Simulation summary

When tetragonal Ti2NiAu in P4mm, no. 99 is calculated with PBEsol (remark: without LO-TO splitting), the maximum zone-center phonon frequency (no LO-TO splitting) is 301 cm⁻¹. We ran PBEsol on tetragonal AgAlSnS4 in I-4, no. 82 (remark: without LO-TO splitting) and found that its maximum zone-center phonon frequency (no LO-TO splitting) is 440 cm⁻¹. We ran PBEsol on chalcopyrite AgGaSe2 in I-42d (+0.8% uniaxial strain along [110]) (remark: without LO-TO splitting) and found that its maximum zone-center phonon frequency (no LO-TO splitting) is 237 cm⁻¹. Experiment gives unstrained AgGaSe2 (I-42d) a highest zone-centre phonon of 252.1 cm⁻¹ (polarised infrared spectroscopy). When tetragonal KRbH2F4 in I422, no. 97 (pressurized to 2 GPa) is calculated with r²SCAN (remark: without LO-TO splitting), the maximum zone-center phonon frequency (no LO-TO splitting) is 1414 cm⁻¹. When trigonal ZrMoS2Te2 in P3m1, no. 156 is calculated with rev-vdW-DF2 (remark: without LO-TO splitting), the maximum zone-center phonon frequency (no LO-TO splitting) is 367 cm⁻¹. When tetragonal MoO2 (under +1.2% shear between [110] and [001]) is calculated with SevenNet-l3i5 (machine-learned potential) (remark: without LO-TO splitting), the maximum zone-center phonon frequency (no LO-TO splitting) is 815 cm⁻¹. As measured, MoO2 (monoclinic, P21/c) has a highest zone-centre phonon of 740 cm⁻¹ (film, Raman spectroscopy). We ran PBEsol on tetragonal MgSc2Ni in P4/mmm, no. 123 (remark: without LO-TO splitting) and found that its maximum zone-center phonon frequency (no LO-TO splitting) is 244 cm⁻¹. We ran MACE-MPA-0 (machine-learned potential) on beta-cristobalite SiO2 in I-42d, no. 122 ((110) biaxial strain, ε = +4.5%) (remark: without LO-TO splitting) and found that its maximum zone-center phonon frequency (no LO-TO splitting) is 1111 cm⁻¹. In experiments on unstrained SiO2 (rutile (stishovite), P42/mnm), the highest zone-centre phonon is 967 cm⁻¹ (Raman scattering).